DFT results

Calculations on MoSiC2 in P3m1, No. 156 (+3% biaxial (10-10) strain at constant perpendicular cell length) with PET-MAD-S 1.6 (machine-learned potential) yield an energy relative to the unstrained cell of 31.70 meV/atom and a mean in-plane stress, positive in tension of 13.65 GPa.
Calculations on orthorhombic tridymite (silicon dioxide) in C2221, No. 20 with rigid-ion Morse (force field) yield a volume of 15.2 Å³ per atom. In experiments on SiO2 (C2221), the volume is 15.08 Å³/atom (diffraction).